Crystal & Symmetry & measured & Method & Result \\
\hline
Ba$_2$VO(PO$_4$)$_2$ & C2/c & - & r2SCAN+U and HSE06 & electronic permittivity 2.81; ionic permittivity 5.78; refractive index 1.68; birefringence 0.037; reflectance below the gap 0.064; electronic polarisability 19.2 Å³ per formula unit \\
rocksalt barium sulphide & Fm$\bar{3}$m & electronic permittivity = 4.64 (rock-salt), refractive index = 2.155 (at 589 nm) & HSE06 & electronic permittivity 4.29; refractive index 2.07; birefringence 0.000; reflectance below the gap 0.122; electronic polarisability 8.15 Å³ per formula unit \\
Sr$_2$InTiS$_5$ & Cmc2$_1$ & - & HSE06 & electronic permittivity 5.58; refractive index 2.36; birefringence 0.088; reflectance below the gap 0.164; electronic polarisability 30.2 Å³ per formula unit \\
Sm$_2$O$_2$Te & I4/mmm & - & r2SCAN & electronic permittivity 6.30; ionic permittivity 14.3; refractive index 2.51; birefringence 0.265; reflectance below the gap 0.185; electronic polarisability 15.6 Å³ per formula unit \\
Sr3ScCrO6 & R-3c & - & r2SCAN+U and HSE06 & electronic permittivity 3.84; ionic permittivity 9.35; refractive index 1.96; birefringence 0.134; reflectance below the gap 0.105; electronic polarisability 17.2 Å³ per formula unit \\
MgTiRhAl & F-43m & - & HSE06 & electronic permittivity 20.1; refractive index 4.48; birefringence 0.000; reflectance below the gap 0.403; electronic polarisability 12.5 Å³ per formula unit \\
Zn$_3$CrN$_4$ & Pmn2$_1$ & - & HSE06 & electronic permittivity 7.46; refractive index 2.73; birefringence 0.116; reflectance below the gap 0.215; electronic polarisability 14.7 Å³ per formula unit \\
CuInAl$_4$S$_8$ & R3m & - & r2SCAN & electronic permittivity 6.36; ionic permittivity 5.08; refractive index 2.52; birefringence 0.021; reflectance below the gap 0.187; electronic polarisability 39.6 Å³ per formula unit \\
Ag$_2$ZrF$_6$ & P4$_2$/mnm & - & HSE06 & electronic permittivity 2.31; refractive index 1.52; birefringence 0.024; reflectance below the gap 0.043; electronic polarisability 10.9 Å³ per formula unit \\
Y$_3$GeO$_7$ & C222$_1$ & - & HSE06 & electronic permittivity 4.59; refractive index 2.14; birefringence 0.507; reflectance below the gap 0.132; electronic polarisability 18.0 Å³ per formula unit \\
wurtsalt ZnZrN$_2$ & - & - & HSE06 & electronic permittivity 7.20; refractive index 2.68; birefringence 0.275; reflectance below the gap 0.209; electronic polarisability 7.90 Å³ per formula unit \\
zinc hexathiohypodiphosphate (Zn$_2$P$_2$S$_6$) & C2/m & - & r2SCAN and r2SCAN+rVV10 & electronic permittivity 6.04; ionic permittivity 7.38; refractive index 2.46; birefringence 0.557; reflectance below the gap 0.178; electronic polarisability 29.6 Å³ per formula unit \\
Ba$_6$Y$_2$Ti$_4$O$_{17}$ & P6$_3$/mmc & - & HSE06 & electronic permittivity 3.89; refractive index 1.97; birefringence 0.049; reflectance below the gap 0.107; electronic polarisability 53.1 Å³ per formula unit \\
Ag3TaSe2S2 & Cmm2 & - & HSE06 & electronic permittivity 4.61; refractive index 2.15; birefringence 0.025; reflectance below the gap 0.133; electronic polarisability 29.2 Å³ per formula unit \\
InV$_3$O$_9$ & C2/c & - & r2SCAN & electronic permittivity 3.55; ionic permittivity 4.84; refractive index 1.88; birefringence 0.046; reflectance below the gap 0.094; electronic polarisability 23.8 Å³ per formula unit \\
TlNb$_2$PS$_{10}$ & Pc & - & HSE06 & electronic permittivity 5.97; refractive index 2.44; birefringence 0.374; reflectance below the gap 0.176; electronic polarisability 47.5 Å³ per formula unit \\
spinel magnesium gallium oxide & - & refractive index = 2 (spinel, single crystal, at 300 nm, ellipsometry) & HSE06 & electronic permittivity 3.32; refractive index 1.82; birefringence 0.000; reflectance below the gap 0.085; electronic polarisability 7.54 Å³ per formula unit \\
La$_2$MgNiO$_6$ & R$\bar{3}$ & - & HSE06 & electronic permittivity 5.34; refractive index 2.31; birefringence 0.022; reflectance below the gap 0.157; electronic polarisability 16.1 Å³ per formula unit \\
Mn(SO2)2(AsF6)2 & Fdd2 & - & HSE06 & electronic permittivity 2.07; refractive index 1.44; birefringence 0.035; reflectance below the gap 0.032; electronic polarisability 19.3 Å³ per formula unit \\
MgZn$_2$WO$_6$ & R3 & - & r2SCAN & electronic permittivity 4.63; ionic permittivity 18.4; refractive index 2.15; birefringence 0.023; reflectance below the gap 0.134; electronic polarisability 13.9 Å³ per formula unit \\
pyrite-type zinc disulfide & - & - & r2SCAN & electronic permittivity 7.52; ionic permittivity 8.89; refractive index 2.74; birefringence 0.000; reflectance below the gap 0.217; electronic polarisability 8.61 Å³ per formula unit \\
LiMg$_4$Os$_2$H$_{13}$ & P6$_3$/mmc & - & HSE06 & electronic permittivity 4.14; refractive index 2.04; birefringence 0.102; reflectance below the gap 0.116; electronic polarisability 21.4 Å³ per formula unit \\
HfGeS$_4$ & Cmc2$_1$ & - & HSE06 & electronic permittivity 6.54; refractive index 2.56; birefringence 0.489; reflectance below the gap 0.192; electronic polarisability 20.1 Å³ per formula unit \\
cesium magnesium triiodide (CsMgI$_3$) & P6$_3$/mmc & - & r2SCAN and r2SCAN+rVV10 & electronic permittivity 3.50; ionic permittivity 4.75; refractive index 1.87; birefringence 0.011; reflectance below the gap 0.092; electronic polarisability 21.7 Å³ per formula unit \\
Cu$_2$NiO$_4$ & I4$_1$/a & - & HSE06 & electronic permittivity 8.71; refractive index 2.95; birefringence 0.525; reflectance below the gap 0.244; electronic polarisability 11.6 Å³ per formula unit \\
CaMgIn$_4$S$_8$ & R3m & - & r2SCAN & electronic permittivity 6.03; ionic permittivity 6.92; refractive index 2.45; birefringence 0.061; reflectance below the gap 0.177; electronic polarisability 49.5 Å³ per formula unit \\
monoclinic LiYO2 & P21/c & - & r2SCAN & electronic permittivity 3.46; ionic permittivity 8.65; refractive index 1.86; birefringence 0.031; reflectance below the gap 0.090; electronic polarisability 5.57 Å³ per formula unit \\
TlC3H2Se & P-1 & - & HSE06 & electronic permittivity 5.78; refractive index 2.40; birefringence 0.132; reflectance below the gap 0.170; electronic polarisability 16.2 Å³ per formula unit \\
walstromite (BaCa$_2$Si$_3$O$_9$) & - & refractive index = 1.684 (walstromite, at 589 nm, middle principal value) & HSE06 & electronic permittivity 2.79; refractive index 1.67; birefringence 0.019; reflectance below the gap 0.063; electronic polarisability 17.8 Å³ per formula unit \\
α-TeO2 & P41212 & electronic permittivity = 5.38 (alpha, tetragonal paratellurite, single crystal, along c, 300 K, FT-IR reflectance), refractive index = 2.26 (at 633 nm), size of the birefringence = 0.16 (paratellurite, single crystal, at 589 nm) & HSE06 & electronic permittivity 4.72; refractive index 2.17; birefringence 0.129; reflectance below the gap 0.137; electronic polarisability 5.98 Å³ per formula unit \\
barium hexafluorostannate (BaSnF6) & #148 & - & r2SCAN & electronic permittivity 2.33; ionic permittivity 6.27; refractive index 1.53; birefringence 0.030; reflectance below the gap 0.043; electronic polarisability 8.56 Å³ per formula unit \\
trirutile LiNbWO$_6$ & - & - & r2SCAN & electronic permittivity 4.97; ionic permittivity 226; refractive index 2.23; birefringence 0.262; reflectance below the gap 0.145; electronic polarisability 13.8 Å³ per formula unit \\